| Formula | Space group | System | Theory | Remark | Volume [Å³/atom] | measured |
|---|---|---|---|---|---|---|
| Cd2Sn2NAs3 | C2 | - | hybrid DFT (HSE06) | - | 24.4 | - |
| 4Ha-TaSe$_{2}$ | - | under biaxial strain of -3% in the (0001) plane | r²SCAN+D3(BJ) | - | 20.9 | unstrained TaSe2 (P63/mmc): volume 21.75 Å³/atom (diffraction) |
| GaAl$_{2}$PBi$_{2}$ | P3m1 | - | DFT (r2SCAN) | - | 28.1 | - |
| Zn$_{3}$V$_{2}$O$_{8}$ | P$\bar{1}$ | - | CHGNet 0.3.0 (machine-learned potential) | - | 13.2 | - |
| RuIr$_{7}$ | Fm$\bar{3}$m | - | BEEF-vdW | - | 14.5 | - |
| Be2Sn2PAs3 | C2 | - | DFT (r2SCAN) | - | 21.6 | - |
| GaAlPN | Pmm2 | - | DFT (r2SCAN) | - | 15.1 | - |
| ZnCd$_{2}$Se$_{3}$ | P3m1 | uniaxially strained by -3% along [0001] | hybrid DFT (HSE06) | - | 26.7 | - |
| Na$_{2}$CuAsS$_{4}$ | I$\bar{4}$2m | - | DFT-PBEsol | - | 22.4 | - |
| rhombohedral Bi$_{2}$Te$_{3}$ | R$\bar{3}$m | P = 1.5 GPa | DFT (LDA) | - | 31.8 | Bi2Te3 (R-3m) at ambient pressure: volume 33.95 Å³/atom (diffraction) |
| AgCu2AlS4 | I-42m | - | PBEsol+D3(BJ) | - | 18.2 | - |
| HfTiMnNi | P4mm | - | DFT-PBEsol | - | 14.1 | - |
| NiGaGe | P4/nmm | - | DFT-PBEsol | - | 14.4 | - |
| SrMn$_{2}$Bi$_{2}$ | P$\bar{3}$m1 | - | hybrid DFT (HSE06) | not the ground state | 31.4 | - |
| Ti3S3Se2Te | R3 | at 2 GPa | rVV10 | - | 21.1 | - |
| MgZr$_{2}$Al | P4/mmm | - | DFT (LDA) | - | 19.7 | - |
| InAl3N3As | Pm | - | hybrid DFT (HSE06) | - | 14.0 | - |
| PbSn$_{2}$ZnS$_{4}$ | Cm | under biaxial strain of +3% in the (100) plane | r²SCAN+SOC | - | 26.5 | - |
| YTi$_{2}$N$_{3}$ | I4/mmm | P = 1.5 GPa | DFT-PBEsol | - | 10.9 | - |
| Mg$_{5}$Cu | P$\bar{6}$2m | - | DFT-PBEsol | - | 19.5 | - |
| Sc3AuGa3Si2 | P-62m | - | DFT (r2SCAN) | - | 17.4 | - |
| Li$_{2}$TlPBr$_{6}$ | R$\bar{3}$ | - | GAM | - | 32.3 | - |
| SrCuAgPbSSe$_{3}$ | P1 | - | MACE-MPA-0 (machine-learned potential) | - | 25.7 | - |
| Sc2GeO | P63/mmc | - | DFT (r2SCAN) | - | 15.0 | - |